DFT results

Q: What does PBE+D3(BJ) give for MoReS4 in P-6m2 (at 2 GPa)?
A: The density of states within about 0.2 eV of the Fermi energy is 0.526 states/eV per atom.

Q: What does GGA-PBE give for InTe in Fm-3m?
A: The density of states within about 0.2 eV of the Fermi energy is 0.496 states/eV per atom and the Fermi-surface average of vF is 9.353 10⁵ m/s.

Task: estimate the optB86b-vdW result for SbNiS3 in C2/m (at 3 GPa).
Answer: density of states within about 0.2 eV of the Fermi energy 0.466 states/eV per atom

Task: estimate the GGA-PBEsol result for GaAl in R-3m (+1.5% biaxial strain in the (10-10) plane).
Answer: density of states within about 0.2 eV of the Fermi energy 0.408 states/eV per atom and half-trace of the in-plane stress tensor (compression negative) 1.129 GPa

Task: estimate the r²SCAN result for Si4C in Cm (+0.5% biaxial strain in the (0001) plane).
Answer: density of states within about 0.2 eV of the Fermi energy 0.083 states/eV per atom

Task: estimate the SCAN result for TaVN2 in P-6m2 (-2.4% biaxial strain in the (10-10) plane).
Answer: density of states within about 0.2 eV of the Fermi energy 0.074 states/eV per atom

Q: What does GGA-PBEsol give for rubidium (Rb) in Im-3m (+3% uniaxial strain along [001])?
A: The density of states within about 0.2 eV of the Fermi energy is 0.887 states/eV per atom, the Fermi-surface average of vF is 7.295 10⁵ m/s, the elastic strain energy is -0.543 meV/atom and the applied uniaxial stress (σ > 0 for tension) is -0.042 GPa.

Task: estimate the PBE+SOC result for rock-salt titanium carbide.
Answer: density of states within about 0.2 eV of the Fermi energy 0.147 states/eV per atom, shear modulus (VRH average) 178.8 GPa, Young's modulus (Voigt–Reuss–Hill average) 433.8 GPa, stiffness matrix element C11 513.2 GPa, stiffness matrix element C12 121.0 GPa and stiffness matrix element C44 168.2 GPa
When TiC (Fm-3m) is measured, the shear modulus is 182 GPa (isotropic average of measured elastic constants), the Young's modulus is 450 GPa (refractory fibre), the C11 is 524.5 GPa (single crystal, 298 K), the C12 is 113 GPa (cubic, single crystal, 298 K) and the C44 is 175 GPa (NaCl structure).

Task: estimate the LDA result for AgBiBr4 in R-3m (remark: doubtful).
Answer: density of states within about 0.2 eV of the Fermi energy 0.460 states/eV per atom

Task: estimate the AM05 result for PdInAl in F-43m.
Answer: density of states within about 0.2 eV of the Fermi energy 0.386 states/eV per atom and Fermi-surface average of vF 11.21 10⁵ m/s

Q: What does GGA-PBEsol give for MnFe2Ni3 in Pmmm?
A: The density of states within about 0.2 eV of the Fermi energy is 1.082 states/eV per atom, the spin polarization near the Fermi level is 27.60 % and the maximum local spin moment is 2.432 Bohr magnetons.

Q: What does GGA-PBE give for Hf2ZrTiN4 in Cm?
A: The density of states within about 0.2 eV of the Fermi energy is 0.357 states/eV per atom.

Task: estimate the LDA result for HfZrTiTe6 in P3m1 (+1.5% biaxial strain in the (0001) plane).
Answer: density of states within about 0.2 eV of the Fermi energy 0.389 states/eV per atom

Task: estimate the r²SCAN result for B2 AuLi.
Answer: density of states within about 0.2 eV of the Fermi energy 0.222 states/eV per atom, stiffness matrix element C11 59.97 GPa, stiffness matrix element C12 60.83 GPa and stiffness matrix element C44 41.82 GPa

Task: estimate the GGA-PBE result for PbSi2Ge3 in P3m1 (on the lattice of SnSi2Ge3).
Answer: density of states within about 0.2 eV of the Fermi energy 0.149 states/eV per atom

Task: estimate the GGA-PBE result for PtIr2Al6 in Pmmm (+0.5% biaxial strain in the (001) plane).
Answer: density of states within about 0.2 eV of the Fermi energy 0.403 states/eV per atom

Task: estimate the RPBE result for TiWCP in R3m.
Answer: density of states within about 0.2 eV of the Fermi energy 0.554 states/eV per atom and Fermi-surface average of vF 3.727 10⁵ m/s

Q: What does LDA give for a sheet of TiTe2 (+1.2% biaxial strain in its plane)?
A: The density of states within about 0.2 eV of the Fermi energy is 0.486 states/eV per atom, the elastic strain energy is 1.358 meV/atom and the average in-plane stress (tensile positive) is 0.743 N/m.

Q: What does r²SCAN give for ScPb2AsS6 in Fm-3m?
A: The density of states within about 0.2 eV of the Fermi energy is 0.503 states/eV per atom.

Task: estimate the GGA-PBEsol result for MgPd6Au in P4/mmm (+3% biaxial strain in the (110) plane).
Answer: density of states within about 0.2 eV of the Fermi energy 1.044 states/eV per atom, elastic strain energy 21.38 meV/atom and half-trace of the in-plane stress tensor (compression negative) 7.562 GPa

Task: estimate the GGA-PBE result for MgPb in Pmma (+1.5% biaxial strain in the (001) plane) (remark: doubtful).
Answer: density of states within about 0.2 eV of the Fermi energy 0.412 states/eV per atom and elastic strain energy 2.341 meV/atom

Task: estimate the r²SCAN result for h-TiAl2 (-2.4% biaxial strain in the (001) plane).
Answer: density of states within about 0.2 eV of the Fermi energy 0.368 states/eV per atom, elastic strain energy 14.13 meV/atom and half-trace of the in-plane stress tensor (compression negative) -6.236 GPa

Task: estimate the GGA-PBE result for PdPtNi6 in P4/mmm.
Answer: density of states within about 0.2 eV of the Fermi energy 1.544 states/eV per atom, spin polarization near the Fermi level -69.26 % and maximum local spin moment 0.779 Bohr magnetons

Task: estimate the GGA-PBEsol result for a sheet of TaSnS4 (+1.5% uniaxial strain in its plane, at right angles to a shortest lattice vector, other dimensions held).
Answer: density of states within about 0.2 eV of the Fermi energy 0.418 states/eV per atom, elastic strain energy 1.820 meV/atom and σ2D (uniaxial, tensile positive) 1.067 N/m